Fe2TeSe3 (Pm) / rSCAN (remark: doubtful: it includes the strain energy of another functional's geometry) / energy of mixing from FeTe2 and FeSe2 in the Pnnm structure 30.72 meV/atom
Ge2SSe (Pmc21) / HSE06@PBE / computed band gap 1.49 eV [lab value: Ge2SSe (alloy, Pnma): band gap 1.28 eV (optical absorption)]
CsRbPdBrCl5 (Imm2) / DFT (PBEsol) / energy of formation -1.26 eV per atom
MoTe4Br (P-1), sheet, 1 layer / DFT-LDA (remark: doubtful: it includes the strain energy of another functional's geometry) / energy of formation -0.20 eV per atom
Pb2Mg2SSe3 (P1), neutral S vacancy (next to 2 Mg and 4 Pb), periodic cell with 32 atoms / DFT (PBEsol) / computed widest gap near the Fermi level 0.406 eV / computed gap between filled and empty levels 0.406 eV
NbTaC2 (P-6m2) / DFT (PBEsol) / density of states within about 0.2 eV of the Fermi level 0.428 states/eV per atom / mean Fermi velocity 6.258 10⁵ m/s
B3 AgCl / r2SCAN+D3(BJ) / highest zone-centre vibration of the computed cell 207.2 cm⁻¹
Ti2SiGe (P-6m2), neutral Ge vacancy, 36-atom cell / DFT (PBEsol) / density of states within about 0.4 eV of the Fermi level 0.679 states/eV per atom
SbTaS4, atomically thin sheet / PET-MAD-S 1.6 (machine-learned potential) / highest zone-centre vibration of the computed cell 348.0 cm⁻¹
FeMoP (Pnma), (001) face, 13.3 Å thin film / DFT (PBE) (remark: doubtful) / density of states within about 0.2 eV of the Fermi level 1.006 states/eV per atom
NbW2MoSi8 (Cmmm) / DFT (PBEsol) (remark: without LO-TO splitting) / top optical phonon 423 cm⁻¹
CuAl (R-3m) / LDA (VWN) / density of states within about 0.4 eV of the Fermi level 0.338 states/eV per atom
Al6Cu (C2/m), (100) face, 8.9 Å thin film / DFT (PBE) / surface energy 1.00 J/m²
AlLaO3 (Imma), Zr incorporated on the La sublattice, 1 of 8 replaced / DFT (PBEsol) / lattice constant a 5.337 Å / lattice constant b 7.543 Å / lattice constant c 5.342 Å / mean distance from the doped site to its 12 nearest neighbours 2.614 Å / change in volume per atom -0.361 %
ReCs2Cl6 (Fm-3m) / DFT (PBEsol) / computed widest gap near the Fermi level 0.923 eV / computed gap between filled and empty levels 0.923 eV
SnSi2O6 (C2/c) / DFT (PBE) / volume 12.6 Å³ per atom